First-principles data

## zinc blende SiGe (F-43m), at a pressure of 1.5 GPa
DFT (r2SCAN) results
V/N: 20.9 A^3/atom

## alpha-lithia
DFT (r2SCAN) results
V/N: 7.9 A^3/atom
experimental value: volume 8.26 Å³/atom (diffraction)